Simulation summary

* L12 TiPd3 (Pm-3m): PBE (remark: without LO-TO splitting) highest Γ-point phonon frequency 203 cm-1
* orthorhombic ordered InAs0.5Sb0.5 (Pmn21): PET-OMat-S (machine-learned potential) ΔE relative to the P3m1 configuration -6.950 meV atom⁻¹
* rhombohedral zirconium nickel silicide (ZrNiSi4) (R-3m): PBEsol density of states N(E) averaged over approximately EF ± 0.2 eV 0.273 states/eV per atom
* orthorhombic Al1 B2 P3 (Cmcm), under an applied pressure of 2 GPa: rev-vdW-DF2 cell parameter a 3.368 Å, b 18.40 Å, unit-cell parameter c 6.310 Å, calculated density 2.404 g/cm3, average nearest-neighbour interatomic distance 1.930 Å, minimum first-shell coordination distance d_min of Al 2.206 Å
* wurtzite InN (P63mc): PBEsol elastic stiffness constant C44 47.74 GPa, ν_VRH 0.323, empirically predicted hardness HV 8.154 GPa, polycrystalline longitudinal elastic wave velocity vl 5.476 km s⁻¹, polycrystalline shear wave velocity 2.797 km s⁻¹, Debye temperature derived from elastic moduli 374.2 K [lab value: nanoindentation hardness 8.8 GPa (295 K, nanoindentation on the basal faces), Debye temperature 660 K (wurtzite, calorimetric, calorimetry); InN (P63mc): C44 55 GPa (film, grazing-incidence inelastic x-ray scattering)]
* rhombohedral CuRu3 intermetallic (R-3m), in the CuAl3 lattice: PBEsol (remark: doubtful) average electron speed at the Fermi level 4.144 10⁵ m/s
* tetragonal Al1 B1 N2 (P-4m2), biaxially strained by +2% in the (100) plane: r2SCAN calculated Eg 3.5 eV
* orthorhombic Al1 As1 Ga3 P2 Sb1 (Aem2): LDA (remark: doubtful) directionally averaged hole effective mass (harmonic mean) 0.288 m_0
* Mg3ZnO4 (C2/m), +1.5% biaxial strain in the (001) plane: PBE cell parameter a 10.16 Å, b 3.068 Å, unit-cell parameter c 5.189 Å, calculated density 4.229 g/cm3, average nearest-neighbour interatomic distance 2.110 Å, minimum first-shell coordination distance d_min of Mg 2.100 Å
* L12-ordered Au3Cu, (001) plane strained biaxially by +1.5%, remaining dimensions unchanged: PBE average electron speed at the Fermi level 8.995 10⁵ m/s, mean in-plane stress (negative in compression) 4.089 GPa
* rhombohedral Ge2 Mg1 O6 Zn1 (R3): MACE-MPA-0 (machine-learned potential) elastic stiffness constant C44 48.76 GPa, ν_VRH 0.302, polycrystalline longitudinal elastic wave velocity vl 6.899 km s⁻¹, polycrystalline shear wave velocity 3.676 km s⁻¹, Debye temperature derived from elastic moduli 563.7 K
* rhombohedral ordered ScCl1.5Br1.5 (R3): LDA volume 26 Å^3/atom
* tetragonal Cr2Ni3Zn intermetallic (P4/mmm): PBEsol calculated density 8.750 g/cm3, average nearest-neighbour interatomic distance 2.461 Å, cell parameter a 2.464 Å, unit-cell parameter c 21.60 Å, mean bond length between the Cr site and its 12 nearest neighbours 2.484 Å
* AgCoO2 (R-3m), +1.5% uniaxial strain along [0001]: PBE+U volume 11 Å^3/atom
* monoclinic C5 Ge4 Si5 (Cm), -3.6% axial strain along [100] at fixed cross-section: LDA density of states N(E) averaged over approximately EF ± 0.4 eV 0.098 states/eV per atom
* tetragonal zirconium molybdenum nitride (ZrMoN2) (P4/mmm): MACE-MPA-0 (machine-learned potential) wavenumber of the lowest-lying optical phonon at the Brillouin zone centre (negative if imaginary) -114.5 cm-1
* hexagonal erbium chromium germanide (ErCr6Ge6) (P6/mmm): PBE cell parameter a 5.097 Å, unit-cell parameter c 8.306 Å [lab value: a = 5.147, c = 8.262 Å (neutron diffraction)]
* trigonal Au1 Ga1 Sb2 Te5 (P-3m1), strained +4.5% in shear between [0001] and [1-100]: r2SCAN density of states N(E) averaged over approximately EF ± 0.4 eV 0.435 states/eV per atom
* orthorhombic ordered Zr0.75Ti0.25Se2 (Pmm2): PBEsol calculated min. direct gap 0.504 eV
* Ni4N (P-43m), -1% biaxial strain in the (001) plane: PBE density of states N(E) averaged over approximately EF ± 0.2 eV 0.939 states/eV per atom, total energy per atom referenced to zero strain 0.123 meV atom⁻¹, mean in-plane stress (negative in compression) -0.237 GPa
* titanium tin tantalum sulfide (TiSnTaS6), ultrathin sheet, under an in-plane biaxial strain of +3.6%: r2SCAN density of states N(E) averaged over approximately EF ± 0.2 eV 0.215 states/eV per atom, total energy per atom referenced to zero strain 25.31 meV atom⁻¹, average in-plane stress σ2D (+ tensile, − compressive) 2.900 N/m
* zinc-blende Sn0.5Ge0.5: LDA volume 28 Å^3/atom
* orthorhombic vanadium pentoxide (Pmm2), in the Ta2O5 lattice: PBEsol calculated Eg 0.0 eV [lab value: unstrained V2O5 (layered bulk V2O5, Pmmn): optical gap 2.35 eV (optical measurement from earlier literature)]
* ZrGeO4 (Cmmm): revPBE volume 12 Å^3/atom [lab value: ZrGeO4 (I41/a): volume 10.41 Å³/atom (diffraction)]
* monoclinic Cd6 Se5 Te1 (Cm), biaxially strained by +1.6% in the (100) plane: bond-order (force field) volume 29 Å^3/atom
* hexagonal chromium niobium carbide (CrNbC2) (P-6m2): PBE volume 10 Å^3/atom
* rhombohedral ordered Sc0.5In0.5N (R-3m), biaxially strained by +1% in the (0001) plane: MACE-MPA-0 (machine-learned potential) volume 13 Å^3/atom
* Al4TeSe2S, sheet, +3% biaxial strain in its plane: HSE06@PBE (remark: doubtful) electron affinity χ 3.7 eV
* monoclinic platinum palladium nickel silicide (PtPdNi2Si4) (Pm): PBEsol density of states N(E) averaged over approximately EF ± 0.2 eV 0.241 states/eV per atom
* monoclinic Mg2 O7 Sb2 (C2/m): LDA (remark: doubtful: it includes the strain energy of another functional's geometry) E_form -1.8 eV/atom
* hexagonal manganese telluride (P63/mmc), under an applied pressure of 4 GPa: r2SCAN total magnetic moment per atom 0.0 Bohr magnetons per atom
* A15 V3Si (Pm-3n), +2% biaxial strain in the (001) plane: PBE density of states N(E) averaged over approximately EF ± 0.2 eV 1.398 states/eV per atom, total energy per atom referenced to zero strain 6.962 meV atom⁻¹, mean in-plane stress (negative in compression) 5.586 GPa